At the PET-OMAD-S+D3(BJ) (machine-learned potential) level, orthorhombic GeO₈Si₃ [Pmmm, orthorhombic] (biaxially strained by +1.6% in the (001) plane) shows an energy relative to the unstrained cell of 9.817 meV/atom and a mean in-plane stress, positive in tension of 11.83 GPa.
According to DFT (LDA), LaIrP [I41md] (-2.25% biaxial strain in the (110) plane) has a calculated band gap of 0.00 eV. As measured, unstrained LaIrP (I41md) has a band gap of 0 eV (a metal, no gap).
According to PET-OMAD-S+D3(BJ) (machine-learned potential), rhombohedral MoSTe [R3m, rhombohedral] (biaxially strained by +1.5% in the (0001) plane) (remark: without LO-TO splitting) has a top optical phonon of 405 cm⁻¹.
At the DFT-PBE level, alpha-MoSi2 [I4/mmm] shows a volume of 13.6 Å³ per atom. Experiment gives MoSi2 (I4/mmm) a volume of 13.42 Å³/atom (diffraction).
At the DFT-PBEsol level, tetragonal In₂MgTe₄ [I4̄, tetragonal] (at the lattice parameters of CdIn₂Te₄) shows a lowest optical phonon at the zone centre (negative if imaginary) of 47.49 cm⁻¹.
According to optB88-vdW, rhombohedral CuS₂Sb [R3m, rhombohedral] has a volume of 23.0 Å³ per atom. As measured, CuS2Sb (Pnma) has a volume of 20.69 Å³/atom (diffraction).
At the PET-OMat-S (machine-learned potential) level, orthorhombic Co₂NbRu [Pmm2, orthorhombic] shows a lowest optical phonon at the zone centre (negative if imaginary) of 101.4 cm⁻¹.
According to r2SCAN+D3(BJ), tetragonal Cu₂IN [I4̄m2, tetragonal] has a calculated band gap of 0.00 eV.
At the HSEsol level, orthorhombic CaO₆SrTi₂ [Cmcm, orthorhombic] (biaxially strained by -2.25% in the (010) plane) shows a calculated smallest direct gap of 3.680 eV.
At the rigid-ion Morse (force field) level, cassiterite (O₂Sn) (under uniaxial strain of +2% in the [001] direction) shows a volume of 12.1 Å³ per atom. In the lab, unstrained O2Sn (P42/mnm) shows a volume of 11.92 Å³/atom (diffraction).
According to DFT-PBEsol, trigonal Fe₂Mn [P3̄m1, trigonal] (biaxially strained by +1.5% in the (101̄0) plane) has a net moment of 1.75 μB per atom.
At the MACE-MPA-0 (machine-learned potential) level, rhombohedral GaO₆Sc₃ [R3, rhombohedral] shows a volume of 11.5 Å³ per atom.